Computed values

ZrSn3S8 (R-3m), +0.8% uniaxial strain along [0001] by r2SCAN+D3(BJ)-ATM (remark: without LO-TO splitting) => highest phonon wavenumber at q = 0 (without LO–TO splitting) 335 1/cm
MgIr2Ge (Fm-3m) by GGA-PBEsol (remark: without LO-TO splitting) => highest phonon wavenumber at q = 0 (without LO–TO splitting) 348 1/cm
PbSe (lead monoselenide), free-standing 2D crystal, in-plane ε$_{xx}$ = ε$_{yy}$ = +1.2% by optB88-vdW (remark: without LO-TO splitting) => highest phonon wavenumber at q = 0 (without LO–TO splitting) 167 1/cm
PtAsF, sheet, +3% uniaxial strain in its plane, at right angles to a shortest lattice vector, other dimensions held by GGA-PBEsol (remark: without LO-TO splitting) => highest phonon wavenumber at q = 0 (without LO–TO splitting) 335 1/cm
NaInBr4 (P3m1), -1% uniaxial strain along [11-20] by PBE+D3(BJ) (remark: without LO-TO splitting) => highest phonon wavenumber at q = 0 (without LO–TO splitting) 181 1/cm
wurtzite gallium mononitride (P6$_{3}$mc, hexagonal), -1.2% uniaxial strain parallel to [1-100] by GFN1-xTB (tight binding) (remark: without LO-TO splitting) => highest phonon wavenumber at q = 0 (without LO–TO splitting) 463 1/cm; vs experiment: unstrained GaN (P63mc): highest zone-centre phonon 692 cm⁻¹ (300 K, inelastic x-ray scattering)
chalcopyrite-type zinc tin diphosphide by MACE-MPA-0 (machine-learned potential) (remark: without LO-TO splitting) => highest phonon wavenumber at q = 0 (without LO–TO splitting) 324 1/cm
CuTiO2 (R-3m) by WC (remark: without LO-TO splitting) => highest phonon wavenumber at q = 0 (without LO–TO splitting) 682 1/cm